compound	space group	case	theory	remark	result	measured
LuRe2SiC	Cmcm	on the lattice of LaRe2SiC	GGA-PBE	-	⟨dNN⟩ 2.241 angstrom; mean distance between the lutetium site and the 17 closest atoms 3.220 angstrom	-
Mg₂PCl	No. 187	-	GGA-PBEsol	-	mean atomic volume 22 Å³/atom	-
BiIr₂NbS₈	No. 31	+1% biaxial strain in the (001) plane	PET-MAD-S 1.6+D3(BJ) (machine-learned potential)	-	mean atomic volume 21 Å³/atom	-
LiMnO₂	No. 160	-	GGA-PBE	not the ground state	mean atomic volume 10 Å³/atom	LiMnO2 (Pmmn): volume 9.24 Å³/atom (diffraction)
Pt4SiGe3	Pm	-0.5% biaxial strain in the (010) plane	GGA-PBEsol	-	length of lattice vector a 5.680 angstrom; b lattice parameter 3.693 angstrom; lattice parameter c 6.027 angstrom; ρ_calc 13.48 g cm⁻³; ⟨dNN⟩ 2.462 angstrom; distance from silicon to the closest atom in its first coordination shell 2.398 angstrom	-
InGaAl₃N₅	No. 160	+1% biaxial strain in the (0001) plane	GGA-PBE	-	me* 0.20 m_0	-
rock-salt TiN	Fm-3m	+0.8% biaxial strain in the (111) plane	GGA-PBE	-	calculated bandgap energy 0.0 eV	unstrained TiN (rock-salt (B1), Fm-3m): band gap 0 eV (a metal, no gap)
GaAl₂Sb₃	No. 156	-	GW (G₀W₀@PBE)	-	calculated bandgap energy 0.8 eV	-
Ni3Sn3Sb	Cm	+1.5% biaxial strain in the (100) plane	vdW-DF-C09	-	density of states within about 0.2 eV of the Fermi energy 0.451 states/eV per atom; strain-induced change in total energy 4.216 meV/atom; mean in-plane stress σ∥ (positive = tensile) 2.496 GPa	-
CdAgCu	Imma	-	PET-MAD-S 1.6 (machine-learned potential)	-	mean atomic volume 17 Å³/atom	-
LiPtCd2	Fm-3m	on the lattice of LiPtIn2	PET-OMAD-S (machine-learned potential)	-	modulus of rigidity (Hill average) 21.04 GPa; aggregate Young's modulus Y (VRH) 58.05 GPa; elastic stiffness coefficient c11 86.16 GPa; elastic stiffness coefficient c12 77.17 GPa; elastic stiffness coefficient c44 50.63 GPa; ν (Hill average) 0.379	-
WRuO4	Cmmm	-3% biaxial strain in the (010) plane, other dimensions held	GGA-PBE	doubtful	strain-induced change in total energy 46.65 meV/atom	-
In3Ga2P4As	R3m	+1.5% uniaxial strain along [0001], other dimensions held	GGA-PBE	-	⟨dNN⟩ 2.486 angstrom; distance from arsenic to the closest atom in its first coordination shell 2.523 angstrom; longest As–neighbour distance in the first coordination sphere 2.698 angstrom	-
InCu7O4	C2/m	-	DFT-LDA	-	hole eff. mass (directional harmonic avg.) 1.462 m_0	-
KAu₃S₂	No. 12	-1.5% biaxial strain in the (001) plane	GGA-PBE	-	calculated bandgap energy 1.2 eV	-
In2GaAl3N6	P3m1	at 2.5 GPa	GGA-PBE	-	ΔV/V0 -1.511 %	-
Lu₄CoSn₈	No. 25	+1% biaxial strain in the (001) plane	r2SCAN meta-GGA	-	longest Sn–neighbour distance in the first coordination sphere 3.705 angstrom; lattice strain perpendicular to the (001) planes -0.977 %	-
CdZn₅O₆	No. 156	-	DFT-LDA	-	calculated lowest direct bandgap 0.205 eV	-
GaTaO₄	No. 141	-	MACE-MPA-0 (machine-learned potential)	without LO-TO splitting	highest Γ-point phonon frequency 904 cm⁻¹	-
Co₂PCl	No. 160	at 1 GPa	rev-vdW-DF2	-	magnetization M 0.4 μ_B/atom	-
LuYOsAu	F-43m	-	GGA-PBE	without LO-TO splitting	highest Γ-point phonon frequency 178 cm⁻¹	-
YPtSb	F-43m	-	r2SCAN meta-GGA	without LO-TO splitting	highest Γ-point phonon frequency 184 cm⁻¹	-
HfMo₃N₄	No. 164	-	PET-OMAD-S (machine-learned potential)	-	mean atomic volume 10 Å³/atom	-
Ag3Cu3Sn2	Pm	-	PET-OMAD-S (machine-learned potential)	-	bulk modulus 103 GPa	-
In₂GaAlN₄	No. 6	-	GGA-PBE	-	length of lattice vector a 5.469 angstrom; b lattice parameter 3.350 angstrom; lattice parameter c 5.865 angstrom; ρ_calc 5.909 g cm⁻³; ⟨dNN⟩ 1.991 angstrom; conventional unit-cell parameter β 90.07 °	-
W₂C	No. 60	+2.4% uniaxial strain along [001], other dimensions held	GGA-PBEsol	-	density of states within about 0.4 eV of the Fermi energy 0.485 states/eV per atom; strain-induced change in total energy 11.66 meV/atom; uniaxial stress σ (positive in tension) 12.90 GPa	-
cubic BaSnO₃	No. 221	-	HSEsol	-	calculated bandgap energy 2.0 eV	band gap 3.0 eV (cubic perovskite, indirect, approximate)
WC-type NbN	No. 187	at 12 GPa	r2SCAN meta-GGA	without LO-TO splitting	highest Γ-point phonon frequency 575 cm⁻¹	-
Ga₄AlPAs₄	No. 160	-	GFN1-xTB (tight binding)	without LO-TO splitting	highest Γ-point phonon frequency 339 cm⁻¹	-
TaVO₅	No. 11	+1.2% biaxial strain in the (001) plane	PET-MAD-S 1.6 (machine-learned potential)	-	mean atomic volume 13 Å³/atom	unstrained TaVO5 (Pnma): volume 16.19 Å³/atom (diffraction)
MgLu₂O₄	No. 139	at 3 GPa	DFT-LDA	-	lowest zone-centre optic mode frequency (negative when imaginary) -143.9 cm⁻¹	-
InBP₂	No. 164	-	optB88-vdW	-	density of states within about 0.2 eV of the Fermi energy 0.341 states/eV per atom	-